Mo4Cr3 (space group Cmmm), W substituting for Mo (14-fold site), 1 in 16 / DFT (r2SCAN) / substitution energy: 0.02 eV
NbTaCdO6 (space group No. 8) / DFT (PBEsol) / volume: 13.3 Å³ per atom
TiAu2Zn2 (space group Cmcm) / DFT (r2SCAN) / density of states within about 0.2 eV of the Fermi level: 0.388 states/eV per atom
Pb3SSeTe (space group No. 12), F_S, site fraction 1/6 / SevenNet-0 (machine-learned potential) / substitution energy: -2.11 eV
RhInBr6 (space group No. 5) / rev-vdW-DF2 / energy of formation: -0.88 eV per atom
Sr2CaPt7Si2 (space group C2/m), neutral Sr vacancy, 36-atom cell / DFT (r2SCAN) / density of states within about 0.4 eV of the Fermi level: 0.322 states/eV per atom
1T-SnSe2 (space group No. 164) / HSEsol / calculated band gap: 1.22 eV [lab value: band gap 1.0 eV (1T layered hexagonal (trigonal), optical absorption)]
Bi3SbSe6 (space group P21/m), (010) surface, 8.2 Å film / N12 / calculated band gap: 1.31 eV